Simulation summary

crystal; space group; system; functional; remark; result; observed
KCdCO3H; P-6m2; -; vdW-DF-cx; doubtful; directional harmonic mean hole mass ⟨1/m_h*⟩⁻¹ 4.118 m_0; -
Mg2Cd2ZnSe5; P1; at the lattice parameters of Mg2Cd2ZnS5; DFT-PBEsol; doubtful; directional harmonic mean hole mass ⟨1/m_h*⟩⁻¹ 0.357 m_0; -
HfNb2WO10; P4; at p = 10 GPa; DFT (r2SCAN); doubtful; directional harmonic mean hole mass ⟨1/m_h*⟩⁻¹ 0.579 m_0; -
ZnAc2O4; I4/mmm; ε_biax = -1% in the (001) plane; DFT (r2SCAN); -; "directional harmonic mean hole mass ⟨1/m_h*⟩⁻¹ 0.696 m_0; E_strained − E_unstrained 2.588 meV/atom; mean biaxial stress (tension positive) -2.676 GPa"; -
AgC2N3; Pnma; ε_biax = -1.5% in the (001) plane; DFT-PBEsol; doubtful; directional harmonic mean hole mass ⟨1/m_h*⟩⁻¹ 1.259 m_0; -
Li2CuTaSe2S2; Fmm2; -; hybrid DFT (HSE06); doubtful; directional harmonic mean hole mass ⟨1/m_h*⟩⁻¹ 1.141 m_0; -
CaBi2TiO6; R3; at p = 4 GPa; DFT (r2SCAN); doubtful; directional harmonic mean hole mass ⟨1/m_h*⟩⁻¹ 2.077 m_0; -
Si; C2/m; +3.6% biaxial strain in the (010) plane; DFT (LDA); -; "directional harmonic mean hole mass ⟨1/m_h*⟩⁻¹ 0.267 m_0; E_strained − E_unstrained 31.38 meV/atom; mean biaxial stress (tension positive) 6.562 GPa"; unstrained Si (Fd-3m): hole mass = 0.49 m_e (300 K)
Ti2Au2AlGa; P-4m2; -; WC; -; directional harmonic mean hole mass ⟨1/m_h*⟩⁻¹ 1.563 m_0; -
HgZnO2; R-3m; -2.4% biaxial strain in the (10-10) plane, other dimensions held; SCAN; doubtful; directional harmonic mean hole mass ⟨1/m_h*⟩⁻¹ 1.204 m_0; -
C4H6N6O3; C2/c; at 2 GPa; r2SCAN+D3(BJ)-ATM; -; directional harmonic mean hole mass ⟨1/m_h*⟩⁻¹ 3.621 m_0; -
C14H8N2; P21; -; TASK; doubtful: this method may have relaxed the cell to another structure than the given one; directional harmonic mean hole mass ⟨1/m_h*⟩⁻¹ 3.032 m_0; -
MgLi2SiTe4; I-42m; -; vdW-DF-cx; doubtful; directional harmonic mean hole mass ⟨1/m_h*⟩⁻¹ 0.987 m_0; -
In4Al3N7; R3m; on the lattice of Sc4Al3N7; DFT (r2SCAN); -; directional harmonic mean hole mass ⟨1/m_h*⟩⁻¹ 0.678 m_0; -
SiC2N4; Pn-3m; (001) in-plane biaxial strain of +3%, no out-of-plane cell relaxation; vdW-DF2; doubtful; directional harmonic mean hole mass ⟨1/m_h*⟩⁻¹ 0.970 m_0; -
Mg2Pd2TeSeO12; C2; -; HSE03; doubtful; directional harmonic mean hole mass ⟨1/m_h*⟩⁻¹ 2.552 m_0; -
SrSiF6; R-3; -; DFT (LDA); -; directional harmonic mean hole mass ⟨1/m_h*⟩⁻¹ 3.572 m_0; -
C4H10N4O2; P21/c; -; rVV10; doubtful; directional harmonic mean hole mass ⟨1/m_h*⟩⁻¹ 4.657 m_0; -
SnGe5N8; F-43m; -; GLLB-SC; -; directional harmonic mean hole mass ⟨1/m_h*⟩⁻¹ 0.989 m_0; -
WSe2; P-6m2; -; GFN1-xTB (tight binding); doubtful: it relaxed to a cell whose proportions differ from the given one's by over 8%; directional harmonic mean hole mass ⟨1/m_h*⟩⁻¹ 1.489 m_0; WSe2 (2H (Bernal-stacked) bilayer, P63/mmc): hole mass = 0.38 m_e (few layers, 2 layers, scanning SET compressibility)
Li2CN2; I4/mmm; -; AM05; -; directional harmonic mean hole mass ⟨1/m_h*⟩⁻¹ 1.144 m_0; -
HfW2O8; P-3m1; -; DFT (LDA); doubtful; directional harmonic mean hole mass ⟨1/m_h*⟩⁻¹ 3.456 m_0; -
Ge5Se2I6; C2/m; -; rev-vdW-DF2; -; directional harmonic mean hole mass ⟨1/m_h*⟩⁻¹ 0.874 m_0; -
KLaZrSnO6; I-4; +2% biaxial strain in the (110) plane, other dimensions held; DFT-PBEsol; -; "directional harmonic mean hole mass ⟨1/m_h*⟩⁻¹ 1.676 m_0; E_strained − E_unstrained 12.23 meV/atom; mean biaxial stress (tension positive) 7.256 GPa"; -
CsIrS2; P63/mmc; -; BEEF-vdW; -; "directional harmonic mean hole mass ⟨1/m_h*⟩⁻¹ 0.921 m_0; polycrystalline shear modulus in the Voigt-Reuss-Hill approximation 38.67 GPa; E_Hill 96.97 GPa; elastic stiffness coefficient c11 142.7 GPa; elastic stiffness coefficient c12 47.28 GPa"; -
KAg2PCl6; R3; +1% biaxial strain in the (0001) plane; DFT-PBEsol; doubtful; directional harmonic mean hole mass ⟨1/m_h*⟩⁻¹ 2.329 m_0; -
AlAsO4; C2221; -; DFT-PBEsol; -; "directional harmonic mean hole mass ⟨1/m_h*⟩⁻¹ 2.712 m_0; polycrystalline shear modulus in the Voigt-Reuss-Hill approximation 22.39 GPa; E_Hill 43.33 GPa; ν (Hill average) -0.033; polycrystalline P-wave velocity 3.825 km/s"; -
K2LiGaF6; Fm-3m; at p = 10 GPa; GLLB-SC; doubtful; directional harmonic mean hole mass ⟨1/m_h*⟩⁻¹ 2.965 m_0; -
Cs2PtC6N6; P-31m; -; DFT-PBEsol; doubtful; directional harmonic mean hole mass ⟨1/m_h*⟩⁻¹ 5.481 m_0; -
Al2SeSCl2; Pm; -; rev-vdW-DF2; doubtful; directional harmonic mean hole mass ⟨1/m_h*⟩⁻¹ 0.828 m_0; -
BeMg4Se5; I-4; -; PBEsol+D3(BJ); -; directional harmonic mean hole mass ⟨1/m_h*⟩⁻¹ 0.464 m_0; -
Sc2In2P3F3; C2; -; BEEF-vdW; -; directional harmonic mean hole mass ⟨1/m_h*⟩⁻¹ 1.410 m_0; -